DFT results

Crystal; Symmetry; System; experimental value; Method; Refractive index at 589 nm including excitonic effects
BiYO2I2; P4mm; (001)-plane biaxial strain: +3%, cell clamped out of plane; -; G0W0+BSE; 2.527
Cd2InTlF4Cl2; I4mm; -; -; HSE06+BSE; 2.125
Ga2MgSiN4; I-42m; at p = 3 GPa; -; G0W0+BSE; 2.249
Al2GaN3; P4/nmm; at p = 20 GPa; Al2GaN3 (alloy, P63mc): refractive index = 2.174 (film, in the basal plane, prism coupling at 632.8 nm); HSE06+BSE; 2.280
BaF2; P-62m; -; BaF2 (Fm-3m): refractive index = 1.47 (nominal over transparency range); HSE06+BSE; 1.668
Al2InN3; Imm2; (001) in-plane biaxial strain of +1.2%; -; HSE06+BSE; 2.389
zinc-blende BP; -; uniaxially strained by -1.6% along [001]; unstrained BP (F-43m): refractive index = 3 (at 632.8 nm, 298 K, Brewster angle); HSE06+BSE; 3.221
Zn2HfO4; Fd-3m; -; -; HSE06+BSE; 2.046
KTaO3; Pm-3m; +2.4% shear strain between [110] and [001]; unstrained KTaO3 (cubic perovskite, Pm-3m): refractive index = 2.24 (at 633 nm, 298 K); HSE06+BSE; 2.374
Li4H2O2BrCl; Pm; -; -; HSE06+BSE; 1.881
Al4SrO7; C2/c; uniaxially strained by +2% along [010]; unstrained Al4SrO7 (C2/c): refractive index = 1.614 (at 589 nm, least principal value); HSE06+BSE; 1.718
GeSiN2O; Cc; at the lattice parameters of TiSiN2O; -; HSE06+BSE; 1.973